{"compound": "rhombohedral CrFeO3", "space_group": "R-3", "method": "rigid-ion Morse (force field)", "volume [Å³/atom]": 9.7}
{"compound": "hexagonal diamond Si", "space_group": "P63/mmc", "method": "DFT-PBE", "volume [Å³/atom]": 20.4, "measured": "Si (Fd-3m): volume = 20.02 Å³/atom (298 K, diffraction)"}
{"compound": "monoclinic HfNb3N4", "space_group": "Cm", "method": "PET-OMat-S (machine-learned potential)", "volume [Å³/atom]": 11.1}
{"compound": "SnGe5Si2", "space_group": "R3m", "method": "GFN1-xTB (tight binding)", "volume [Å³/atom]": 24.6}
{"compound": "chalcopyrite CuGaSe2", "system": "-1% uniaxial strain parallel to [001]", "method": "DFT-PBEsol", "volume [Å³/atom]": 21.4, "measured": "unstrained CuGaSe2 (I-42d): volume = 21.76 Å³/atom (293 K, diffraction)"}
{"compound": "Ga2AlAs3", "space_group": "P3m1", "method": "DFT-PBEsol", "volume [Å³/atom]": 22.8}
{"compound": "tetragonal MgZnO2", "space_group": "I-42d", "method": "DFT-PBEsol", "volume [Å³/atom]": 11.9}
{"compound": "Sr2TiSnO6", "space_group": "I4/m", "system": "at 8 GPa", "method": "rigid-ion Morse (force field)", "volume [Å³/atom]": 12.2}
{"compound": "orthorhombic TiGe2O6", "space_group": "C222", "method": "DFT (LDA)", "volume [Å³/atom]": 17.3}
{"compound": "α-GeSe", "space_group": "Pnma", "method": "rev-vdW-DF2", "volume [Å³/atom]": 23.4, "measured": "volume = 22.91 Å³/atom (diffraction)"}
{"compound": "monoclinic CdZn3O4", "space_group": "Cm", "system": "+1.2% biaxial strain parallel to (001)", "method": "PET-OMat-S (machine-learned potential)", "volume [Å³/atom]": 13.6}
{"compound": "rock-salt BaTe", "space_group": "Fm-3m", "system": "-4.5% uniaxial strain along [111]", "method": "DFT-PBEsol", "volume [Å³/atom]": 41.7, "measured": "unstrained BaTe (Fm-3m): volume = 42.62 Å³/atom (diffraction)"}
{"compound": "marcasite-type RuSb2", "space_group": "Pnnm", "method": "DFT-r2SCAN", "volume [Å³/atom]": 21.5, "measured": "volume = 21.05 Å³/atom (diffraction)"}
{"compound": "orthorhombic SiO2", "space_group": "C222_1", "method": "DFT-PBEsol", "volume [Å³/atom]": 15.4, "measured": "volume = 15.08 Å³/atom (diffraction)"}
{"compound": "tetragonal In4PAs3", "space_group": "P-4m2", "method": "PET-MAD-S 1.6 (machine-learned potential)", "volume [Å³/atom]": 27.7}
{"compound": "rhombohedral GaAl6N7", "space_group": "R3m", "system": "+1% biaxial strain parallel to (0001)", "method": "DFT-PBEsol", "volume [Å³/atom]": 10.8}
{"compound": "rhombohedral Cs4CdNi3F12", "space_group": "R-3m", "system": "+2.4% biaxial strain parallel to (0001)", "method": "DFT-PBEsol", "volume [Å³/atom]": 16.8, "measured": "unstrained Cs4CdNi3F12 (R-3m): volume = 16.70 Å³/atom (diffraction)"}
{"compound": "TiCrO3", "space_group": "R32", "system": "+1% biaxial strain in the (0001) plane", "method": "DFT-PBE", "volume [Å³/atom]": 10.3}
{"compound": "RbCuAlN2", "space_group": "P-4m2", "method": "DFT (LDA)", "volume [Å³/atom]": 16.1}
{"compound": "1T-SnSSe", "system": "+0.8% biaxial strain parallel to (0001)", "method": "PBE+D3(BJ)", "volume [Å³/atom]": 24.2}
{"compound": "rhombohedral GaAlP2", "space_group": "R3m", "system": "-1.2% biaxial strain parallel to (0001)", "method": "DFT (LDA)", "volume [Å³/atom]": 19.5}
{"compound": "monoclinic Cu2GeO2", "space_group": "C2/c", "method": "DFT-PBE", "volume [Å³/atom]": 13.4}
{"compound": "tetragonal Fe2Pt3Ni3", "space_group": "P4mm", "method": "MACE-MPA-0 (machine-learned potential)", "volume [Å³/atom]": 13.2}
{"compound": "monoclinic Hf2V2Si3Ge", "space_group": "Pm", "method": "DFT-PBE", "volume [Å³/atom]": 15.7}
{"compound": "monoclinic Li4H3O3I", "space_group": "P2_1/m", "method": "PW91", "volume [Å³/atom]": 13.9}
{"compound": "orthorhombic TiWAl2", "space_group": "Pmmm", "method": "EAM (force field)", "volume [Å³/atom]": 17.4}
{"compound": "Mn2AlB2 MAB phase", "system": "-2.4% uniaxial strain parallel to [100]", "method": "DFT-PBE", "volume [Å³/atom]": 9.0, "measured": "unstrained Mn2AlB2 (Cmmm): volume = 9.35 Å³/atom (diffraction)"}
{"compound": "RuNiSi4", "space_group": "R-3m", "method": "DFT-PBEsol", "volume [Å³/atom]": 13.9}
{"compound": "orthorhombic LaTaSe4", "space_group": "Cmc2_1", "system": "under 0.5 GPa", "method": "PET-OMat-S (machine-learned potential)", "volume [Å³/atom]": 26.5}
{"compound": "beta-quartz GeO2", "method": "PBE+D3", "volume [Å³/atom]": 16.9, "measured": "GeO2 (P42/mnm): volume = 9.26 Å³/atom (diffraction)"}
{"compound": "MnGa2O4", "space_group": "Fd-3m", "method": "PBE+U", "volume [Å³/atom]": 11.3}
{"compound": "Mg3Ti2O7", "space_group": "Cmc21", "system": "-1.2% biaxial strain in the (001) plane", "method": "PET-MAD-S 1.6 (machine-learned potential)", "volume [Å³/atom]": 9.9}